Simulation summary

- lutetium niobate [P-4m2, No. 115]: LDA (remark: doubtful) effective mass of electrons 0.58 m_e
- zinc fluoride [Fm-3m, No. 225]: PET-OMat-S (machine-learned potential) atomic volume 10.9 Å³/atom [measured: ZnF2 (P42/mnm): volume = 11.56 Å³/atom (293 K, diffraction)]
- Au1 Co1 Pt1 Sn1 [F-43m, No. 216]: LDA total magnetic moment per atom 0.38 μB/atom
- Ge1 Ni1 Pd1 Si1 [Pmn2_1, No. 31], -0.5% (100) biaxial strain: r2SCAN atomic volume 14.1 Å³/atom
- alpha-W2C [P-3m1], +1.6% biaxial strain in the (0001) plane, other dimensions held: PBEsol mean density of states in a window of roughly ±0.2 eV centred on E_F 0.468 states/eV per atom, average Fermi velocity 6.792 10⁵ m/s, ΔE vs. the undeformed cell 13.49 meV atom⁻¹, half-trace of the in-plane stress tensor (compression negative) 10.37 GPa
- fluorite-type lutetium dihydride, -3% (001) biaxial strain: r2SCAN (remark: doubtful; without LO-TO splitting) maximum zone-center phonon frequency (no LO-TO splitting) 1263 cm-1 [measured: unstrained LuH2 (Fm-3m): highest zone-centre phonon = 1200 cm⁻¹ (powder, Raman spectroscopy)]
- Al2 Ir1 Rh1 [P4/mmm, No. 123], +2% (001) biaxial strain: r2SCAN strain perpendicular to the (001) plane -1.487 %
- Mg3H4O5 [P-3m1], +1% uniaxial strain along [1-100]: PBE0@PBE calculated E_g 6.73 eV
- Ag1 Li3 [Fm-3m, No. 225], +0.8% (001) biaxial strain: PBEsol calculated density 3.300 g cm⁻³, mean nearest-neighbour distance 2.760 angstrom, minimum first-shell distance around Ag 2.760 angstrom, maximum distance from Ag to its first-shell neighbors 2.760 angstrom, strain perpendicular to the (001) plane -1.269 %
- Ge3 O9 Sn1 Ti2 [P4/mmm, No. 123]: PBE+U directionally averaged hole effective mass (harmonic mean) 1.392 m_e
- Ba2 N2 Zn1 [I4/mmm, No. 139], -2% (100) biaxial strain: MACE-MPA-0 (machine-learned potential) lowest Γ-point phonon frequency excluding acoustic modes (imaginary reported as negative) 73.48 cm-1
- ordered Mg0.25Hg0.25Zn0.5Te [Cm, No. 8]: PET-OMat-S (machine-learned potential) enthalpy of formation -0.48 eV/atom